Calculated properties

Q: What does PW91+SOC give for a S substitutional on Br in hexagonal Ti₂PBr (P6̄m2) (25% S) (remark: doubtful: the average over energy may be far from the value at the Fermi level itself, and can even change the other way)?
A: The density of states N(E) averaged over approximately EF ± 0.4 eV is 0.478 states/eV per atom.

Q: What does DFT (PBE) give for Zr substituting for Hf (next to 6 C) in Hf4C3N (R-3m) (25% Zr)?
A: The density of states N(E) averaged over approximately EF ± 0.4 eV is 0.154 states/eV per atom.

Q: What does PW91 give for the (101̄0) hexagonal NaHg₂ surface (P6/mmm) (4.5 Å film) (remark: doubtful: it includes the strain energy of another functional's geometry)?
A: The surface energy per unit area is 0.3 J/m^2.

Q: What does DFT (PBEsol) give for monoclinic Ti₂GaSeS₂ (C2)?
A: The minimum atomic pair distance r_min is 2.449 Å.

Task: estimate the DFT (PBEsol) result for a sheet of Bi2InSbTe6 (remark: doubtful).
Answer: conduction band minimum below the vacuum level 4.8 eV

Q: What does r2SCAN+rVV10 give for rhombohedral NaTiO₂ (R3m)?
A: The density of states N(E) averaged over approximately EF ± 0.4 eV is 0.473 states/eV per atom.

Task: estimate the MS2 result for a neutral Al-on-In antisite in InAl3O6 (R3) (40-atom cell, from the pure elements) (remark: doubtful: it includes the strain energy of another functional's geometry).
Answer: E_f -3.2 eV

Q: What does DFT (PBEsol) give for the neutral Si vacancy (site 6 of 8) in trigonal GeSi₂ (P3m1) (36-atom cell, Si-rich)?
A: The E_f is 3.2 eV.

Task: estimate the DFT (PBE) result for the (110) anatase-type ZrO₂ surface (I4₁/amd) (5.7 Å film).
Answer: conduction band minimum below the vacuum level 2.8 eV
Measurements on ZrO2 (phase not stated) find an electron affinity of 2.5 eV.

Task: estimate the HSE06@PBE result for B substituting for Ga (site 3 of 3) in GaAlN2 (Cm) (1 in 9).
Answer: theoretical largest gap near EF 4.266 eV and theoretical HOMO-LUMO gap 4.266 eV

Task: estimate the DFT (PBE) result for BiInSb2Te6 (Imm2).
Answer: a 4.478 Å, lattice parameter b 6.349 Å and c 23.13 Å

Task: estimate the DFT (PBE) result for the (100) tetragonal LaPd₂Si₂ surface (I4/mmm) (6.5 Å film).
Answer: average nearest-neighbor distance 2.583 Å, slab thickness between the outermost nuclei 4.426 Å and minimum atomic pair distance r_min 2.371 Å

Task: estimate the MACE-MPA-0 (machine-learned potential) result for monoclinic TiGeAs₂O (P2₁) (remark: doubtful: it relaxed to a cell whose proportions differ from the given one's by over 8%).
Answer: E_f -0.8 eV/atom

Task: estimate the DFT (PBEsol) result for monoclinic Sc₃In₂AlN₆ (C2/m).
Answer: a 10.54 Å, lattice parameter b 3.174 Å, c 8.890 Å, D_calc 5.871 g/cc, average nearest-neighbor distance 2.180 Å and β angle of the conventional unit cell 115.2 degrees

Task: estimate the DFT (LDA) result for the (001) rock salt ZrN surface (13.8 Å film) (remark: doubtful: it includes the strain energy of another functional's geometry).
Answer: surface energy per unit area 1.8 J/m^2

Task: estimate the DFT (PBE) result for neutral In on the Ga site in rhombohedral ordered InAl₀.₅Ga₀.₅O₃ (R3) (40-atom cell).
Answer: mean outward relaxation of the nearest neighbours around the defect 0.110 Å and max. displacement of host atoms 0.159 Å

Task: estimate the DFT (PBE) result for B33 ZrNi.
Answer: density of states N(E) averaged over approximately EF ± 0.2 eV 0.718 states/eV per atom and mean magnitude of the group velocity on the Fermi surface 3.029 10⁵ m/s

Q: What does DFT (PBEsol) give for the (010) monoclinic ordered Ta₀.₅Nb₀.₅Al₃ surface (C2/m) (3.8 Å film)?
A: The density of states N(E) averaged over approximately EF ± 0.2 eV is 0.995 states/eV per atom.

Q: What does DFT (PBEsol) give for a W substitutional on Hf in monoclinic ordered Hf₀.₅Ti₀.₅N (C2/m) (12.5% W)?
A: The a is 10.19 Å, the lattice parameter b is 3.078 Å, the c is 5.342 Å, the doped-site bond distance d_avg, averaged over the 6 nearest neighbours is 2.189 Å and the change in cell volume per atom is -1.025 %.

Task: estimate the DFT (PBEsol) result for the (110) tetragonal IrCoCdSi surface (P4mm) (6.0 Å film).
Answer: work function 4.7 eV

Task: estimate the revTPSS result for the (100) tetragonal ordered Ba₀.₅Sr₀.₅Hf₀.₅Zr₀.₅O₃ surface (I4̄) (5.9 Å film) (remark: doubtful: it includes the strain energy of another functional's geometry).
Answer: surface energy per unit area 1.0 J/m^2

Task: estimate the DFT (LDA) result for cubic Pb₂TiSnO₆ (Fm3̄m).
Answer: theoretical band gap 2.5 eV

Q: What does PET-OMat-S (machine-learned potential) give for orthorhombic Ag₂CuSn (Pmmn)?
A: The atomic volume is 18 Å³ per atom.

Q: What does hybrid DFT (HSE06) give for the (001) alpha-TeO₂ surface (9.3 Å film)?
A: The theoretical direct band gap is 3.924 eV.
In experiments on bulk TeO2 (alpha-TeO2 (paratellurite), P41212), the smallest direct gap is 3.79 eV (powder, diffuse reflectance spectroscopy).